| Crystal | Space group | Case | Theory | Remark | Result | experiment |
|---|---|---|---|---|---|---|
| Na2Mn3VO8 | R-3m | external pressure of 8 GPa | DFT (LDA) | - | total magnetic moment per atom 0.65 μB/atom | - |
| cubic BaTiO3 | - | +3% [111] uniaxial strain | DFT-PBEsol | - | theoretical energy gap 1.68 eV | unstrained BaTiO3 (Pm-3m): band gap = 3.41 eV (thermal gap from high-temperature equilibrium conductivity (above 600 C), conductivity minimum vs PO2) |
| Ni2Al5 | R-3m | +1.6% isotropic strain within the (0001) plane | PET-OMat-S (machine-learned potential) | - | atomic volume 14.5 Å³ per atom | - |
| HfZrCN | P4/mmm | - | DFT-r2SCAN | - | softest optical mode frequency at q = 0 (negative if unstable) 184.8 cm-1 | - |
| tetragonal WSi2 | I4/mmm | -1% isotropic strain within the (100) plane | DFT-PBEsol | - | softest optical mode frequency at q = 0 (negative if unstable) 269.0 cm-1 | - |
| fcc Au | - | - | DFT-PBEsol | - | atomic volume 17.0 Å³ per atom | volume = 16.96 Å³/atom (diffraction) |
| ordered Sn0.125Si0.875C | Pm | - | DFT-PBE | - | atomic volume 11.2 Å³ per atom | - |
| SrO | P6_3/mmc | initial structure: P63/mmc | DFT-PBEsol | - | atomic volume 16.5 Å³ per atom | SrO (Fm-3m): volume = 17.19 Å³/atom (298 K, diffraction) |
| Ga3B2N5 | I-4m2 | - | LAK | - | atomic volume 9.2 Å³ per atom | - |
| ZnMn3Te4 | P-3m1 | - | DFT-PBEsol | - | total magnetic moment per atom 1.36 μB/atom | - |
| Hf3TiN4 | Pm-3m | +3% biaxial strain in the (001) plane | DFT-r2SCAN | - | mass density 11.44 g/cm3; mean distance to the closest neighbouring atom 2.200 Å; minimum first-shell coordination distance d_min of Hf 2.200 Å; longest Hf–X distance (X = first-shell neighbor) 2.297 Å; perpendicular strain ε_⊥ along the (001) normal -1.333 % | - |
| CdGeN2 | P3m1 | - | RPBE | without LO-TO splitting | maximum zone-center phonon frequency (no LO-TO splitting) 740 cm-1 | - |